## AlVNb2O8 (Cm), no spin
r2SCAN results
remark: doubtful
lattice constant a: 12.16 angstrom

## orthorhombic AlAg₂MgBa (F222), I-4m2 configuration
r2SCAN results
lattice constant a: 6.387 angstrom
lattice constant b: 6.424 angstrom
unit cell dimension c: 12.19 angstrom
mass density: 5.371 g/cm^3
avg. NN distance r_NN: 2.899 angstrom

## C20H16Br2 (P-1), -1.5% biaxial strain in the (001) plane
HSE06+D3 results
lattice constant a: 4.406 angstrom
lattice constant b: 7.359 angstrom
unit cell dimension c: 12.59 angstrom
mass density: 1.740 g/cm^3
avg. NN distance r_NN: 1.179 angstrom
smallest first-neighbour distance of carbon: 1.082 angstrom

## FeCoPt (P63/mmc), at 6 GPa
PBEsol results
lattice constant a: 4.049 angstrom
unit cell dimension c: 5.139 angstrom
mass density: 14.10 g/cm^3
avg. NN distance r_NN: 2.415 angstrom
smallest first-neighbour distance of iron: 2.338 angstrom
maximum distance from Fe to its first-shell neighbors: 2.667 angstrom

## B19 PtTi, biaxial ε_∥ = +2%, (100) plane
r2SCAN results
lattice constant a: 4.526 angstrom
lattice constant b: 2.818 angstrom
unit cell dimension c: 4.954 angstrom
mass density: 12.77 g/cm^3
avg. NN distance r_NN: 2.723 angstrom
smallest first-neighbour distance of platinum: 2.723 angstrom
lab value: PtTi (Pmma): a = 4.55 Å (powder, X-ray diffraction, on the paper's own axes)

## monoclinic Sb₂SSeTe (C2/m), biaxial ε_∥ = -3%, (100) plane
rev-vdW-DF2 results
lattice constant a: 20.16 angstrom
lattice constant b: 3.968 angstrom
unit cell dimension c: 6.869 angstrom
mass density: 5.854 g/cm^3
avg. NN distance r_NN: 2.835 angstrom
smallest first-neighbour distance of tellurium: 2.953 angstrom

## Ca4Ni4Al (C2/m), +1.5% biaxial strain in the (010) plane
r2SCAN results
lattice constant a: 10.75 angstrom
lattice constant b: 4.065 angstrom
unit cell dimension c: 9.029 angstrom
mass density: 3.740 g/cm^3
avg. NN distance r_NN: 2.596 angstrom
smallest first-neighbour distance of nickel: 2.327 angstrom

## monoclinic C₁₀H₈BrN₃O₂ (P2₁/m), biaxial ε_∥ = -1%, (001) plane
r²SCAN+D3(BJ) results
lattice constant a: 6.852 angstrom
lattice constant b: 6.666 angstrom
unit cell dimension c: 11.39 angstrom
mass density: 1.871 g/cm^3
avg. NN distance r_NN: 1.201 angstrom
smallest first-neighbour distance of nitrogen: 1.235 angstrom

## KRb3Li4Te4 (I4mm), -1% biaxial strain in the (001) plane
HSE06 results
lattice constant a: 6.884 angstrom
unit cell dimension c: 15.97 angstrom
mass density: 3.659 g/cm^3
avg. NN distance r_NN: 3.111 angstrom
smallest first-neighbour distance of rubidium: 3.634 angstrom
maximum distance from Rb to its first-shell neighbors: 3.794 angstrom

## Ni5In (Cmmm), no spin
PBEsol results
lattice constant a: 3.630 angstrom
lattice constant b: 10.69 angstrom
unit cell dimension c: 3.628 angstrom
mass density: 9.629 g/cm^3
avg. NN distance r_NN: 2.467 angstrom

## orthorhombic AlNi₆Fe₅ (Immm), [001] axis strained uniaxially by +1.5%
PBEsol results
lattice constant a: 3.506 angstrom
lattice constant b: 7.003 angstrom
unit cell dimension c: 10.69 angstrom
mass density: 8.329 g/cm^3
avg. NN distance r_NN: 2.450 angstrom
smallest first-neighbour distance of nickel: 2.434 angstrom

## YFeGa (P4/nmm), +1% biaxial strain in the (110) plane
r2SCAN results
lattice constant a: 4.262 angstrom
unit cell dimension c: 6.313 angstrom
mass density: 6.213 g/cm^3
avg. NN distance r_NN: 2.566 angstrom
smallest first-neighbour distance of gallium: 2.435 angstrom
maximum distance from Ga to its first-shell neighbors: 2.435 angstrom

## tetragonal Ru₃V₂Y (P4/mmm), at p = 9 GPa
r2SCAN results
lattice constant a: 2.979 angstrom
unit cell dimension c: 10.03 angstrom
mass density: 9.219 g/cm^3
avg. NN distance r_NN: 2.588 angstrom
smallest first-neighbour distance of ruthenium: 2.484 angstrom
maximum distance from Ru to its first-shell neighbors: 2.979 angstrom

## monoclinic W₂Al₂O₇ (C2/m), at p = 5 GPa
r2SCAN results
lattice constant a: 6.878 angstrom
lattice constant b: 7.023 angstrom
unit cell dimension c: 5.002 angstrom
mass density: 7.517 g/cm^3
avg. NN distance r_NN: 1.786 angstrom
smallest first-neighbour distance of aluminum: 1.733 angstrom

## Cr3Fe5 (Cmmm), +2% biaxial strain in the (001) plane
PBEsol results
remark: doubtful
lattice constant a: 7.085 angstrom
lattice constant b: 7.096 angstrom
unit cell dimension c: 3.386 angstrom
mass density: 8.492 g/cm^3
avg. NN distance r_NN: 2.440 angstrom
smallest first-neighbour distance of chromium: 2.424 angstrom

## Mg3CdO4 (R-3m)
r2SCAN results
lattice constant a: 3.049 angstrom
unit cell dimension c: 60.90 angstrom
mass density: 5.068 g/cm^3
avg. NN distance r_NN: 2.141 angstrom

## pseudowollastonite-type SrSiO₃
r2SCAN results
lattice constant a: 12.36 angstrom
lattice constant b: 7.158 angstrom
unit cell dimension c: 10.91 angstrom
mass density: 3.635 g/cm^3
avg. NN distance r_NN: 1.784 angstrom
lattice angle β of the conventional cell: 111.6 °
lab value: a = 12.305, b = 7.129, c = 10.861 Å (single crystal, single-crystal diffraction, on the paper's own axes), density = 3.65 g/cm³ (monoclinic)

## orthorhombic PbCsBr₃ (Cmcm), [100] axis strained uniaxially by +2%
HSE06 results
lattice constant a: 4.624 angstrom
lattice constant b: 15.18 angstrom
unit cell dimension c: 11.46 angstrom
mass density: 4.787 g/cm^3
avg. NN distance r_NN: 3.167 angstrom
smallest first-neighbour distance of lead: 3.016 angstrom
lab value: unstrained PbCsBr3 (orthorhombic, Pnma): density = 4.87 g/cm³ (300 K)

## trigonal In₆P₃AsSb₂ (P3m1)
r2SCAN results
lattice constant a: 4.350 angstrom
unit cell dimension c: 21.41 angstrom
mass density: 5.207 g/cm^3
avg. NN distance r_NN: 2.614 angstrom
smallest first-neighbour distance of phosphorus: 2.549 angstrom
maximum distance from P to its first-shell neighbors: 2.627 angstrom

## rhombohedral ZnSiO₃ (R32), biaxial ε_∥ = -1.5%, (0001) plane
PBEsol results
lattice constant a: 4.843 angstrom
unit cell dimension c: 12.88 angstrom
mass density: 5.386 g/cm^3
avg. NN distance r_NN: 1.827 angstrom
smallest first-neighbour distance of oxygen: 1.778 angstrom
maximum distance from O to its first-shell neighbors: 1.929 angstrom
lab value: unstrained ZnSiO3 (amorphous): density = 3.86 g/cm³ (glass)

## rhombohedral Nb₃HfO₈ (R-3m), biaxial ε_∥ = +1%, (0001) plane
r2SCAN results
lattice constant a: 3.622 angstrom
unit cell dimension c: 33.00 angstrom
mass density: 7.777 g/cm^3
avg. NN distance r_NN: 2.117 angstrom
smallest first-neighbour distance of hafnium: 2.155 angstrom
maximum distance from Hf to its first-shell neighbors: 2.208 angstrom

## hexagonal NbSe₂ (P6₃/mmc), biaxial ε_∥ = -1%, (0001) plane
r²SCAN+D3(BJ) results
lattice constant a: 3.435 angstrom
unit cell dimension c: 25.06 angstrom
mass density: 6.508 g/cm^3
avg. NN distance r_NN: 2.590 angstrom
smallest first-neighbour distance of selenium: 2.589 angstrom
maximum distance from Se to its first-shell neighbors: 2.590 angstrom
lab value: unstrained NbSe2 (2H, P63/mmc): density = 6.3 g/cm³; unstrained NbSe2 (4H, P63/mmc): a = 3.44, c = 25.24 Å (phase reported at Nb excess x 0.05-0.17)

## orthorhombic YF₃ (Pmmn)
HSE06 results
lattice constant a: 3.662 angstrom
lattice constant b: 4.877 angstrom
unit cell dimension c: 5.311 angstrom
mass density: 5.110 g/cm^3
avg. NN distance r_NN: 2.311 angstrom
lab value: YF3 (Pnma): density = 5.069 g/cm³

## rhombohedral GaIrRuCr (R3m), [1-100] axis strained uniaxially by -1%
r2SCAN results
lattice constant a: 4.212 angstrom
unit cell dimension c: 10.39 angstrom
mass density: 12.86 g/cm^3
avg. NN distance r_NN: 2.574 angstrom
smallest first-neighbour distance of ruthenium: 2.572 angstrom
maximum distance from Ru to its first-shell neighbors: 2.602 angstrom

## C28H18N2O2 (P21/c), at 4.5 GPa
r²SCAN+D3(BJ) results
lattice constant a: 20.77 angstrom
lattice constant b: 6.201 angstrom
unit cell dimension c: 6.018 angstrom
mass density: 1.777 g/cm^3
avg. NN distance r_NN: 1.146 angstrom
smallest first-neighbour distance of hydrogen: 1.013 angstrom
lab value: C28H18N2O2 (P21/c): a = 21.28, b = 7.011, c = 6.54 Å (single crystal, 271 K, single-crystal X-ray diffraction, on the paper's own axes)

## cubic SnAuSb (F-43m)
r2SCAN results
lattice constant a: 6.789 angstrom
mass density: 9.284 g/cm^3
avg. NN distance r_NN: 2.940 angstrom

## triclinic V₃NbO₁₀ (P1), at p = 6 GPa
r2SCAN results
lattice constant a: 5.283 angstrom
lattice constant b: 5.266 angstrom
unit cell dimension c: 6.215 angstrom
mass density: 4.070 g/cm^3
avg. NN distance r_NN: 1.720 angstrom
smallest first-neighbour distance of vanadium: 1.602 angstrom

## NbAu2 (P6/mmm), +3% biaxial strain in the (0001) plane
r2SCAN results
lattice constant a: 4.801 angstrom
unit cell dimension c: 2.714 angstrom
mass density: 14.92 g/cm^3
avg. NN distance r_NN: 2.714 angstrom
smallest first-neighbour distance of niobium: 2.714 angstrom
maximum distance from Nb to its first-shell neighbors: 3.086 angstrom
lab value: unstrained NbAu2 (P6/mmm): a = 4.61, c = 2.72 Å (diffraction)

## tetragonal CoMnCaBaO₅ (I4/mmm), [001] axis strained uniaxially by +2%
r2SCAN results
lattice constant a: 5.468 angstrom
unit cell dimension c: 15.07 angstrom
mass density: 5.473 g/cm^3
avg. NN distance r_NN: 2.073 angstrom
smallest first-neighbour distance of oxygen: 1.910 angstrom
maximum distance from O to its first-shell neighbors: 1.996 angstrom

## LiNbO3-type MnTiO₃, at p = 2.5 GPa
r2SCAN results
lattice constant a: 5.156 angstrom
unit cell dimension c: 13.73 angstrom
mass density: 4.754 g/cm^3
avg. NN distance r_NN: 1.912 angstrom
smallest first-neighbour distance of oxygen: 1.870 angstrom
maximum distance from O to its first-shell neighbors: 2.235 angstrom
lab value: MnTiO3 (LiNbO3 structure (MnTiO3-II), R3c) at ambient pressure: density = 4.68 g/cm³; MnTiO3 (R3c) at ambient pressure: a = 5.205, c = 13.7 Å

## triclinic C₁₀H₈N₂S (P-1), at p = 4.5 GPa
r²SCAN+D3(BJ) results
lattice constant a: 5.238 angstrom
lattice constant b: 7.425 angstrom
unit cell dimension c: 9.882 angstrom
mass density: 1.790 g/cm^3
avg. NN distance r_NN: 1.165 angstrom
smallest first-neighbour distance of hydrogen: 1.074 angstrom
lab value: C10H8N2S (P-1): a = 5.628, b = 8.359, c = 10.3 Å (120 K, X-ray diffraction, on the paper's own axes)

## MgIn2GaSn2 (Ibam)
r2SCAN results
lattice constant a: 6.508 angstrom
lattice constant b: 14.40 angstrom
unit cell dimension c: 6.491 angstrom
mass density: 6.127 g/cm^3
avg. NN distance r_NN: 2.943 angstrom